Crystal & Symmetry & Case & observed & Method & Remark & Result \\
\hline
trigonal Ga3 Li1 Na2 S3 Se3 & P31m & P31m chemical order, 33% hetero-pairs & - & PBE & - & mass per unit volume 4.122 g/cm³; mean NN distance 2.621 Å; cell parameter a 6.433 Å; unit cell dimension c 13.38 Å \\
triclinic Cu1 Mn1 O2 & P-1 & - & Cu1 Mn1 O2 (C2/m): volume 11.38 Å³/atom (diffraction) & PBEsol & - & mean atomic volume 11 Å3/atom \\
wurtzite BAs & - & - & BAs (zinc blende, F-43m): smallest direct gap 4.12 eV (300 K, spectroscopic ellipsometry) & HSE06 & - & calculated direct band gap 3.020 eV \\
orthorhombic C4 Hf1 Ta3 & Pmmm & - & - & PET-OMat-S (machine-learned potential) & - & compression modulus 291 GPa \\
orthorhombic C3 Ta2 Ti1 & Cmcm & - & - & PBEsol & - & formation energy from the elements -0.8 eV/atom \\
YAsSe2Te2 & P-6m2 & - & - & LDA & - & mean density of states in a window of roughly ±0.2 eV centred on E_F 0.614 states/eV per atom \\
Mg2CrMoO8 & Amm2 & -0.75% uniaxial strain along [100] & - & PBEsol & - & longest O bond length in the first coordination shell 1.793 Å; average strain perpendicular to the loading direction 0.133 % \\
orthorhombic Ba1 O6 Ru2 Sr1 & Amm2 & (100) biaxial strain, ε = +1.5% & - & MACE-MPA-0 (machine-learned potential) & - & mean atomic volume 13 Å3/atom \\
K2PtCl6-type Rb2TiCl6 & - & - & - & PBEsol & - & static ε_r 8 \\
trigonal C1 Ge7 & P3m1 & - & - & r²SCAN & - & mean atomic volume 20 Å3/atom \\
rhombohedral Ba3 Mn2 O8 & R-3m & - & - & HSE06 & - & calculated energy band gap 3.3 eV \\
trigonal ordered SnS1.75Se0.25 & P3m1 & - & - & PBE0@PBE & - & calculated energy band gap 2.2 eV \\
rhombohedral Bi1 Sb7 Te12 & R3m & (0001) biaxial strain, ε = -1% & - & PBE+D3(BJ) & - & cell parameter a 8.490 Å; unit cell dimension c 30.18 Å; mass per unit volume 6.856 g/cm³; mean NN distance 3.021 Å; distance from bismuth to the closest atom in its first coordination shell 3.069 Å; longest Bi bond length in the first coordination shell 3.183 Å \\
rhombohedral Ge1 Mg2 O6 Si1 & R3 & - & - & r²SCAN & - & harmonic mean of the directional hole effective masses 2.268 m₀ \\
Al1 I3 & - & free-standing 2D crystal & - & PBEsol & - & E_vac − E_CBM 3.8 eV \\
trigonal Ga1 Ge2 S5 Sb1 & P3m1 & - & - & rev-vdW-DF2 & doubtful: the gap is so narrow that the bands may be inverted & CBM effective mass 0.27 m₀ \\
tetragonal Ba1 O6 Pb1 Zr2 & I4mm & - & - & r²SCAN & - & calculated energy band gap 3.9 eV \\
trigonal ordered Si0.5Ge0.5 & P3m1 & (0001) biaxial strain, ε = +2% & Si0.5Ge0.5 (alloy, amorphous): optical gap 1.43 eV (film, hydrogenated a-Si,Ge:H, about 50 at.% Ge, magnetron sputtered, Tauc plot) & GW (G0W0@PBE) & - & calculated energy band gap 0.6 eV \\
rhombohedral In1 O3 Sc1 & R-3 & (0001) biaxial strain, ε = -1% & - & PBEsol & - & cell parameter a 5.402 Å; unit cell dimension c 15.32 Å; mass per unit volume 5.345 g/cm³; mean NN distance 2.057 Å; distance from indium to the closest atom in its first coordination shell 2.175 Å; longest In bond length in the first coordination shell 2.176 Å \\
La4S5O & Cm & - & - & HSE06@PBE & - & calculated energy band gap 3.3 eV \\
EuGe2-type CaSi2 & P-3m1 & under biaxial strain of -2.25% in the (11-20) plane, other dimensions fixed & - & MACE-MPA-0 (machine-learned potential) & - & energy relative to the unstrained structure 10.33 meV/atom; average in-plane stress (tensile positive) -3.677 GPa \\
argutite (GeO2) & - & (001) biaxial strain, ε = -2% & unstrained GeO2 (P42/mnm): volume 9.23 Å³/atom (diffraction) & revPBE+D3 & - & mean atomic volume 10 Å3/atom \\
zinc-blende InSb & - & - & volume 33.85 Å³/atom (diffraction) & PET-OMat-S (machine-learned potential) & - & mean atomic volume 36 Å3/atom \\
Ca3BN2Br3 & R32 & +1% biaxial strain in the (0001) plane & - & LDA & - & calculated direct band gap 3.317 eV \\
monoclinic N5 Sc3 Y2 & C2/m & under biaxial strain of +1.5% in the (001) plane, other dimensions fixed & - & PBEsol & - & energy relative to the unstrained structure 7.677 meV/atom; average in-plane stress (tensile positive) 6.582 GPa \\
trigonal Co1 I1 Ni1 P1 & P3m1 & - & - & rev-vdW-DF2 & - & mean density of states in a window of roughly ±0.2 eV centred on E_F 0.743 states/eV per atom; Fermi-surface average of v_F 2.959 10⁵ m/s \\
tetragonal Al2 Co1 Cu1 & P4/mmm & - & - & PBEsol & - & mean atomic volume 12 Å3/atom \\
rhombohedral Al1 In1 O6 Sc2 & R3 & - & - & PBE & - & harmonic mean of the directional hole effective masses 1.676 m₀ \\
hexagonal Ag1 Au1 Ba2 P2 & P-6m2 & - & - & PBE & - & mean atomic volume 27 Å3/atom \\
orthorhombic Ge4 Ti1 V1 & F222 & - & - & PET-OMAD-S (machine-learned potential) & - & mean atomic volume 15 Å3/atom \\
cubic Cd1 Lu2 Se4 & Fd-3m & under biaxial strain of +1.5% in the (110) plane, other dimensions fixed & - & HSE06@PBE & - & calculated energy band gap 1.4 eV \\
rhombohedral As1 Ga1 In1 P1 & R3m & (0001) biaxial strain, ε = -0.5% & - & r²SCAN+D3(BJ) & - & mean atomic volume 24 Å3/atom \\